DFT results

fcc copper, +2% uniaxial strain along [111] by EAM (force field) → V/N 12 Å³ per atom [lab value: unstrained Cu (Fm-3m): volume = 11.50 Å³/atom (diffraction)]
rock-salt HfC (Fm-3m) by RPBE → V/N 13 Å³ per atom
Ga4P3N (P-43m) by PET-OMAD-S (machine-learned potential) → V/N 18 Å³ per atom
Zr2HfCN2 (P-3m1) by DFT-PBEsol → V/N 12 Å³ per atom
half-Heusler lithium zinc arsenide (F-43m), at 16 GPa by PBEsol+U → V/N 14 Å³ per atom
cubic boron phosphide by r2SCAN+D3(BJ) → V/N 12 Å³ per atom [lab value: volume = 11.68 Å³/atom (diffraction)]
HfMoC (P3m1) by DFT-PBEsol → V/N 14 Å³ per atom
ordered Sc0.5In0.5N (R3m), -1.6% biaxial strain in the (0001) plane by DFT (LDA) → V/N 14 Å³ per atom
w-aluminum nitride, +2% biaxial strain in the (0001) plane by PET-OMat-S+D3(BJ) (machine-learned potential) → V/N 11 Å³ per atom [lab value: unstrained AlN (P63mc): volume = 10.43 Å³/atom (diffraction)]
β-lithium aluminide (Fd-3m) by PET-OMAD-S (machine-learned potential) → V/N 16 Å³ per atom
KLaO2 (R-3m) by DFT-PBEsol → V/N 18 Å³ per atom [lab value: volume = 18.49 Å³/atom (diffraction)]
ordered Zr0.5Hf0.5C (P-6m2) by DFT-PBEsol → V/N 12 Å³ per atom
cubic BAs (F-43m) by DFT-PBE → V/N 14 Å³ per atom [lab value: volume = 13.63 Å³/atom (diffraction)]
CdTi3C (Pm-3m) by DFT-r2SCAN → V/N 15 Å³ per atom
alpha-tantalum, at 4.5 GPa by DFT-PBE → V/N 18 Å³ per atom [lab value: Ta (Im-3m) at ambient pressure: volume = 18.06 Å³/atom (diffraction)]
Ta2NbCN2 (P-6m2) by DFT-PBE → V/N 11 Å³ per atom